First-principles data

Crystal  Symmetry  Case  Theory  Remark  Result  experiment
Ga$_{2}$Pt$_{3}$  No. 167  -  DFT (PBEsol)  -  density 15.61 g/cm^3; E$_{hull}$ (compound itself excluded from the hull) 151 meV/atom; Fermi-level density of states 0.18 per eV per atom  -
W$_{2}$ZrN$_{4}$  No. 9  (001) face  r2SCAN meta-GGA  may be polar  surface energy 2.7 J m⁻²  -
KLiLu2O4  P-3m1  (01-12) surface  r2SCAN meta-GGA  -  surface energy 0.7 J m⁻²  -
W$_{2}$InO$_{6}$  No. 225  -  r2SCAN+rVV10  -  G-modulus 109 GPa; elastic modulus (E) 285 GPa  -
ordered ZnTe$_{0.25}$Se$_{0.75}$  No. 215  -  HSE06 hybrid DFT  -  calculated lowest direct bandgap 2.13 eV  -
Ac$_{2}$O$_{3}$ (actinium sesquioxide)  No. 164  -  r2SCAN meta-GGA  -  G-modulus 40 GPa; elastic modulus (E) 107 GPa  -
Nd2WO6  P212121  -  HSE06 hybrid DFT  -  mean atomic volume 15 Å^3/atom  Nd2WO6 (C2/c): volume 13.86 Å³/atom (diffraction)
AlZn$_{3}$Ni$_{4}$  No. 139  spin-orbit: if heavy  phonons alone in r2SCAN, at 300 K  -  phonon contribution to the electrical resistivity at 300 K 4.76 μΩ-cm; r2SCAN electron mean free path at 300 K, including any spin-orbit correction 23.7 nm  -
Sn$_{3}$CsSb$_{3}$  No. 62  temperature: 900, bands: hse06, carriers: electrons, doping: 19  strained cells' levels (r2SCAN, without spin-orbit coupling)  -  CBM deformation potential E$_{def}$ 2.1 eV  -
MgLi$_{2}$Se$_{2}$  No. 160  -  r2SCAN+rVV10  -  mean atomic volume 20 Å^3/atom  -
Pt$_{3}$YB  No. 99  -  r2SCAN meta-GGA  -  density 14.39 g/cm^3; E$_{hull}$ (compound itself excluded from the hull) -26 meV/atom; cohesive energy E$_{c}$ 6.48 eV per atom; Fermi-level density of states 0.17 per eV per atom  -
Os$_{2}$ReZr$_{6}$  No. 140  (102) face  r2SCAN meta-GGA  -  surface energy 2.1 J m⁻²  -
Mg$_{2}$Bi$_{4}$NaO$_{4}$F$_{9}$  No. 36  -  G0W0 with spin-orbit coupling  -  calculated band gap E$_{g}$ 4.8 eV  -
TiNaOF$_{3}$  No. 14  -  r2SCANh, of the electrons alone, at long wavelengths  -  linear birefringence 0.304; refractive index 1.663  -
ordered Ba$_{0.5}$Sr$_{0.5}$B$_{6}$O$_{4}$N$_{4}$  No. 5  -  HSE06 hybrid DFT  -  enthalpy of formation -2.0 eV per atom  -
ScSiSe$_{3}$  No. 148  temperature: 600, bands: hse06, carriers: electrons, doping: 19  perturbation theory (r2SCAN)  -  ε$_{inf}$ specified in the AMSET settings 7.2  -